Calculated properties

TaZrN2 [P-6, no. 174]
functional: PET-OMAD-S (machine-learned potential)
formation energy from the elements: -1.51 eV atom⁻¹

In3PAs2 [P3m1, no. 156]
functional: GFN1-xTB (tight binding)
lowest q = 0 optical phonon frequency ν_opt (minus sign if imaginary): 19.35 cm-1

CdZn3Se4 [Pmm2, no. 25], +2.4% (100) biaxial strain
functional: HSE06@PBE
computed E_g^dir: 1.494 eV
measured: CdZn3Se4 (alloy, F-43m): band gap = 2.46 eV (film, 15 K, photoluminescence)

hexagonal diamond (C)
functional: GGA-PBE
unit-cell edge length a: 2.513 Å
c-axis lattice parameter: 4.182 Å
calculated density: 3.488 g/cm³
mean NN distance: 1.543 Å
shortest bond length from C to its first coordination sphere: 1.543 Å
longest center-to-vertex distance in the C coordination polyhedron: 1.566 Å
measured: a = 2.518, c = 4.183 Å (polycrystal, XRD Rietveld refinement); C (lonsdaleite (hexagonal diamond), P63/mmc): density = 3.51 g/cm³ (calculated density)

Ti2PtPdSi4 [Pm, no. 6], -3.6% (100) biaxial strain
functional: rVV10
cell volume per atom: 16.1 A^3/atom

HfSiS [P4/nmm]
functional: GGA-PBEsol
remark: without LO-TO splitting
highest phonon wavenumber at q = 0 (without LO–TO splitting): 376 cm-1

PbSi5 [P-1, no. 2]
functional: PET-OMat-S (machine-learned potential)
bulk modulus: 68 GPa

rock-salt RbCl
functional: r2SCAN meta-GGA
cell volume per atom: 36.2 A^3/atom
measured: volume = 35.60 Å³/atom (diffraction)